formula, space group, case, measured, method, remark, result
TiNiRu5, P4/mmm, -, -, PET-OMat-S (machine-learned potential), -, bulk modulus 220 GPa
monoclinic MgPbSrO₂ICl, Cm, -, -, r2SCAN, -, calculated band gap 3.4 eV
orthorhombic NiMnCo₂B₂, Fmm2, -, -, MACE-MPA-0 (machine-learned potential), -, lowest optical phonon at the zone centre (negative if imaginary) 138.3 cm⁻¹
monoclinic ordered BaS₀.₈Se₀.₂, C2/m, -, -, PBEsol, -, lowest optical phonon at the zone centre (negative if imaginary) 59.54 cm⁻¹; mean electronic relative permittivity 5.099; long-wavelength refractive index (mean over directions) 2.258
Mg2HgZn2Se5, R3m, -, -, AM05, -, calculated smallest direct gap 0.787 eV
rhombohedral TlSr₂NaCl₆, R3, -, -, LDA, -, calculated smallest direct gap 4.136 eV
SrGeF6, Fm-3m, -, -, M08-HX, -, calculated smallest direct gap 12.13 eV
tetragonal In₄Ni₂Y, I4/mmm, -, -, HSE06, -, volume 20 Å³ per atom
TiPt8, I4/mmm, -, volume = 14.96 Å³/atom (diffraction), SevenNet-0 (machine-learned potential), -, volume 16 Å³ per atom
tetragonal Al₂Co₅La, I4/mmm, -, -, r2SCAN, without LO-TO splitting, highest zone-center phonon frequency 359 cm⁻¹
rhombohedral AlSc₅YN₇, R3m, -3% axial strain in the [1-100] direction, -, r2SCANh, -, volume 11 Å³ per atom
tetragonal ordered IrGa₀.₅Al₀.₅, P4/mmm, -, -, optB88-vdW, -, formation energy -0.7 eV per atom
tetragonal IrNbW₂, P4₂/mmc, fixed Ta₂NbIr cell, -, PBEsol, -, density of states within about 0.2 eV of the Fermi level 1.212 states/eV per atom
tetragonal PbSi₃, P-4m2, -, -, PBEsol, "metallic, and in good metals electrons carry most of the heat; the lattice part leaves out scattering by electrons, so may be too high", lowest optical phonon at the zone centre (negative if imaginary) 72.00 cm⁻¹; mean lattice thermal conductivity at 300 K 30.34 W/(m K); lattice thermal conductivity across the c axis at 300 K 34.08 W/(m K); mean lattice thermal conductivity at 300 K with a single isotope of each element 31.12 W/(m K)
rock-salt BaO, Fm-3m, +2.4% biaxial strain in the (001) plane, -, r2SCAN+D4, -, volume 22 Å³ per atom
monoclinic ordered Ga₀.₅Al₀.₅P₀.₂₅Sb₀.₇₅, Cm, -, -, PET-OMat-S (machine-learned potential), -, formation energy -0.2 eV per atom
hexagonal YSH, P6₃/mmc, "(11-20) plane strained biaxially by +2%, remaining dimensions unchanged", -, PET-OMat-S (machine-learned potential), -, lowest optical phonon at the zone centre (negative if imaginary) 107.9 cm⁻¹
orthorhombic Y₄Se₃SCl₄, Fmm2, -, -, rVV10, -, calculated smallest direct gap 2.311 eV
tetragonal SnAu₂Sc, P4/mmm, -, -, LDA, -, formation energy -0.6 eV per atom
Lu4O, Pm-3m, -, -, MACE-MPA-0 (machine-learned potential), -, formation energy -1.1 eV per atom
tetragonal Cu₂MgGeTe₄, I-42m, -, -, N12, -, volume 28 Å³ per atom
Sc3SbSe2Te4, R3m, -, -, GW (G0W0@HSE06), -, calculated band gap 1.1 eV
SrLaSbS, R3m, -, -, SevenNet-0 (machine-learned potential), without LO-TO splitting, highest zone-center phonon frequency 166 cm⁻¹
monoclinic Mg₅CaSe₆, C2/m, under biaxial strain of +0.5% in the (100) plane, -, r2SCAN, without LO-TO splitting, highest zone-center phonon frequency 316 cm⁻¹